Q: What does r2SCAN give for Pt3Au [#221]?
A: The formation energy per atom is 0.05 eV/atom.

Task: estimate the r2SCAN result for La7Al [#225].
Answer: La 5d PDOS at EF (states/eV/La atom) 0.90, La 4f PDOS at EF (states/eV/La atom) 0.12 and Al 3p PDOS at EF (states/eV/Al atom) 0.73

Q: What does r2SCAN+rVV10 give for TlSrYCl6 [#163]?
A: The avg. Bader charge (Tl) is 0.79 e, the avg. Bader charge (Sr) is 1.63 e, the avg. Bader charge (Y) is 2.18 e and the avg. Bader charge (Cl) is -0.77 e.

Task: estimate the r2SCAN result for Mg14GaSn [#123].
Answer: Im ε_inter at ħω = 0.5 eV 104, Im ε_inter at ħω = 0.75 eV 83, Im ε_inter at ħω = 1 eV 58, Im ε_inter at ħω = 1.25 eV 40, Im ε_inter at ħω = 1.5 eV 29 and Im ε_inter at ħω = 2 eV 14

Q: What does r2SCAN+rVV10 give for InAsTe3 [#11]?
A: The lightness (L*) is 79, the CIELAB a* is 0.00, the color parameter b* is -3 and the chroma (C*ab) is 3.

In the lab, BaCuV2O7 (Pnma) shows a volume of 14.17 Å³/atom (diffraction).
Q: What does r2SCAN+U give for BaCuV2O7 [#62]?
A: The volume per atom is 14.2 Å³/atom.

Q: What does r2SCAN give for MnAl [#51]?
A: The Mn 3d PDOS at EF (states/eV/Mn atom) is 0.53 and the Al 3p PDOS at EF (states/eV/Al atom) is 0.18.

Q: What does r2SCAN shifted to the HSE06 gap give for Cu2HgS [#122]?
A: The calculated optical absorption onset relative to Eg is 0.01 eV, the photon energy at which the direct absorption coefficient reaches 10 μm⁻¹ is 1.98 eV, the direct contribution to the absorption coefficient at 589 nm is 14 per μm and the ideal solar cell efficiency η (thickness L = 0.5 μm, direct absorption) is 32.7 %.

Q: What does r2SCAN give for YPd12B4 [#204]?
A: The volume per atom is 14.2 Å³/atom.

Q: What does r2SCAN give for TaPt6Ga [#123] (remark: metallic, and in good metals electrons carry most of the heat)?
A: The Pugh's ductility index (B/G) is 2.72, the longitudinal sound velocity is 4.42 km s⁻¹, the shear-wave speed cs is 2.20 km s⁻¹, the Debye velocity is 2.47 km s⁻¹, the characteristic Debye temperature Θ is 296 K and the minimum phonon thermal conductivity is 0.80 W/mK.

Task: estimate the r2SCAN+U result for AlCrUO6 [#163].
Answer: energy separation between the spin-up and spin-down valence band maxima 0.79 eV and width of the fully spin-polarized energy window above the CBM 0.09 eV

Task: estimate the r2SCAN result for cubic perovskite LiBaF3.
Answer: electron density-of-states effective mass 0.96 m_e, Nc at 300 K 2.4e+19 cm^-3, energy of the next conduction band above the lowest one 0.00 eV, mh 3.3 m_e, hole density-of-states effective mass 14 m_e and valence-band effective DOS at 300 K 1.3e+21 cm^-3

Q: What does r2SCAN give for CaPdAuGe2 [#119]?
A: The magnitude of CQ(Pd) is 27.4 MHz, the maximum palladium nuclear quadrupole resonance (NQR) frequency is 8.21 MHz, the Ge-site Vzz is 3.77 ×10²¹ V/m², the Ge-site field-gradient asymmetry parameter is 0.75, the magnitude of CQ(Ge) is 17.9 MHz and the maximum germanium nuclear quadrupole resonance (NQR) frequency is 2.84 MHz.

Task: estimate the r2SCAN+U result for RbCeScCl6 [#15].
Answer: hole effective mass along b 3.6 m_e, effective hole mass along a direction 14° from the a axis 9.2 m_e and valence-band hole effective mass at an angle of 14° to the reciprocal axis c* 45 m_e

Task: estimate the r2SCAN+rVV10 result for BaAg3Sb2 [#12].
Answer: Drude plasma frequency 2.46 eV, rms electron group velocity at EF 5.16 ×10⁵ m/s, bulk resistivity × electron mean free path 46.6 ×10⁻¹⁶ Ω m², smallest principal plasma frequency 1.19 eV, maximum plasma frequency 3.09 eV and ρλ product along the best axis 30.0 ×10⁻¹⁶ Ω m²

Task: estimate the r2SCAN result for Ca2Ag3Sn2 [#12].
Answer: volume per atom 24.0 Å³/atom